We ran SevenNet-l3i5 (machine-learned potential) on a neutral Se antisite on the S site (Se_S) in Y₄N₂S₂Se (space group C2/m, #12) (27-atom cell, chemical potentials of the pure elements) and found that its defect formation enthalpy ΔHf is 0.35 eV. When magnesium sulfide (MgS) (space group I4̄3m, #217) is calculated with LAK, the atomic volume is 28.3 Å3/atom. Measurements on MgS (Fm-3m) find a volume of 17.61 Å³/atom (diffraction). We ran GGA-PBEsol on a neutral Ti antisite on the Au site (Ti_Au) (12-fold site) in Au₃MnTi₄ (space group P4/mmm, #123) (supercell size: 32 atoms) and found that its DOS near EF (about ±0.4 eV) is 1.037 states/eV per atom and its spin polarisation of the electronic states near the Fermi level is -0.34 %. When a neutral Ti vacancy in Ti2NbB4 (space group Immm) (35-atom cell, from the pure elements) is calculated with N12 (remark: doubtful: it includes the strain energy of another functional's geometry), the defect formation enthalpy ΔHf is 5.74 eV. When a (100) slab of NiMnSrAs₂ (space group I4̄m2, #119) (film 4.0 angstroms in thickness) is calculated with r²SCAN, the maximum local spin moment is 3.683 Bohr magnetons. We ran SevenNet-0 (machine-learned potential) on Ir2Ni8Zn (space group C2/m) and found that its atomic volume is 11.7 Å3/atom. We ran r²SCAN on a neutral vacancy on the Au sublattice (V_Au) (next to 6 Au, 4 Ni and 4 Zn) in Zn₃Au₄Ni (space group P4/mmm, #123) (supercell size: 32 atoms) and found that its average displacement of first-nearest-neighbor atoms away from the defect site is -0.090 angstrom and its max. displacement of host atoms is 0.200 angstrom. We ran GGA-PBEsol on a neutral Cr-on-Co antisite in CrCoAl5 (space group P4/mmm) (28-atom cell, from the pure elements) and found that its defect formation enthalpy ΔHf is 2.20 eV. We ran r²SCAN on Al₃Au₂AgSc₃ (space group P31c, #159) and found that its calculated density is 7.178 g/cm^3, its mean nearest-neighbour distance is 2.723 angstrom, its a-axis length is 7.334 angstrom, its lattice parameter c is 7.129 angstrom, its mean nearest-neighbour (NN) distance of gold for a coordination number of 9 is 2.777 angstrom and its mean nearest-neighbour (NN) distance of silver for a coordination number of 9 is 2.830 angstrom. We ran GGA-PBEsol on Cu₂NiMg₄ (space group R3̄m, #166) and found that its DOS near EF (about ±0.4 eV) is 0.390 states/eV per atom. When a neutral Au antisite on the Ge site (Au_Ge) (site 2 of 3) in AuIr₃Ca₂Ge₄ (space group P4̄m2, #115) (supercell size: 30 atoms) is calculated with GGA-PBEsol (remark: doubtful: the average over energy may be far from the value at the Fermi level itself, and can even change the other way), the DOS near EF (about ±0.4 eV) is 0.564 states/eV per atom. We ran MACE-MPA-0 (machine-learned potential) on Ge replacing Al (Ge_Al) in AlHf₃N₂ (space group P6₃/mmc, #194) (1 in every 8 substituted) and found that its substitution energy E_sub is -0.04 eV. When TiCsTe₂ (space group C2/c, #15) is calculated with BEEF-vdW, the maximum local spin moment is 0.891 Bohr magnetons. When a neutral Al vacancy (site 1 of 2) in HgAl2SeTe3 (space group P1) (35-atom cell) is calculated with HSE, the net magnetic moment of the simulation cell (spin only) is 1 Bohr magnetons and the maximum local spin moment is 0.333 Bohr magnetons. We ran LDA on a (100) slab of scandium(III) sulfide (Sc₂S₃) (space group Fddd, #70) (film 3.7 angstroms in thickness) (remark: doubtful: it includes the strain energy of another functional's geometry) and found that its surface energy per unit area is 0.97 J/m2. When Ti3SnC (space group P4/mbm) is calculated with r2SCAN+SOC, the DOS near EF (about ±0.2 eV) is 0.888 states/eV per atom. When Pd replacing Ag (Pd_Ag) (site 3 of 4) in Ag₈Ba₃ (space group Immm, #71) (6.25% Pd substitution) is calculated with HSE, the DOS near EF (about ±0.4 eV) is 0.319 states/eV per atom. When tetragonal perovskite barium titanate is calculated with r²SCAN, the a-axis length is 3.972 angstrom and the lattice parameter c is 4.113 angstrom. When BaTiO3 (P4mm) is measured, a = 3.98, c = 4.03 Å (tetragonal). When a (110) slab of AlAg₂Pd₂ (space group I4/mmm, #139) (film 4.1 angstroms in thickness) is calculated with HSE (remark: doubtful: it includes the strain energy of another functional's geometry), the surface energy per unit area is 1.17 J/m2. When a neutral vacancy on the Al sublattice (V_Al) (next to 6 Al, 2 Co, 2 Ir and 4 Ni) in Al₃NiCoIr (space group Amm2, #38) (supercell size: 24 atoms) is calculated with r²SCAN, the DOS near EF (about ±0.4 eV) is 0.318 states/eV per atom, the spin polarisation of the electronic states near the Fermi level is 23.12 %, the net magnetic moment of the simulation cell (spin only) is 3.156 Bohr magnetons and the maximum local spin moment is 0.994 Bohr magnetons. We ran GGA-PBEsol on Zn₃Hg₂CdS₆ (space group P3m1, #156) and found that its computed largest energy gap near the Fermi level is 0.365 eV and its computed energy of the lowest unoccupied state relative to the highest occupied state is 0.365 eV. When a neutral vacancy on the Ta sublattice (V_Ta) in Mo₃Ta₂Ti (space group P4/mmm, #123) (24-atom cell, chemical potentials of the pure elements) is calculated with r²SCAN, the defect formation enthalpy ΔHf is 4.51 eV. When a neutral vacancy on the O sublattice (V_O) (site 3 of 5) in UBaSi₂O₈ (space group Cmcm, #63) (supercell size: 24 atoms) is calculated with DD-r2SCANH, the computed energy of the lowest unoccupied state relative to the highest occupied state is 2.960 eV and the net magnetic moment of the simulation cell (spin only) is 2 Bohr magnetons. We ran GGA-PBEsol on Ni₁₆Rh₃IrW₄ (space group P4̄3m, #215) and found that its formation enthalpy is -0.11 eV/atom.